Simulation summary

| Crystal | Symmetry | Case | Method | Volume per atom [Å^3/atom] | expt. |
|---|---|---|---|---|---|
| Nb4N5 | I4/m | - | MACE-MPA-0 (machine-learned potential) | 11 | volume = 11.28 Å³/atom (diffraction) |
| Pb5CdSe3Te3 | P3m1 | -3% (11-20) biaxial strain | PET-MAD-S 1.6 (machine-learned potential) | 30 | - |
| TiWCo9Cu | R3m | - | EAM (force field) | 12 | - |
| LaGaO3 | Imma | - | HSE12 | 12 | LaGaO3 (Pnma): volume = 11.74 Å³/atom (diffraction) |
| LaMnNP | P4/nmm | ↑↓↑↓ spin stacking of (001) planes | r²SCAN | 15 | - |
| ZrB12 | Fm-3m | - | SevenNet-0 (machine-learned potential) | 8 | volume = 7.82 Å³/atom (293 K, diffraction) |
| MgCd3Zn2Se6 | Cm | -1% biaxial strain in the (001) plane | PET-OMat-S (machine-learned potential) | 27 | - |
| Ti3Mo5 | P4/mmm | - | r²SCAN | 16 | - |
| K2CuC2O6 | Fdd2 | at 3 GPa | r2SCAN+D3(BJ) | 13 | K2CuC2O6 (Fdd2) at ambient pressure: volume = 14.11 Å³/atom (diffraction) |
| WTeO6 | P6/mmm | +1.2% (11-20) biaxial strain | PBEsol | 15 | - |
| SiO2 | Cc | - | HSE06 | 16 | volume = 14.74 Å³/atom (diffraction) |
| double perovskite Ba2DySbO6 | - | - | MACE-MPA-0 (machine-learned potential) | 15 | volume = 14.98 Å³/atom (diffraction) |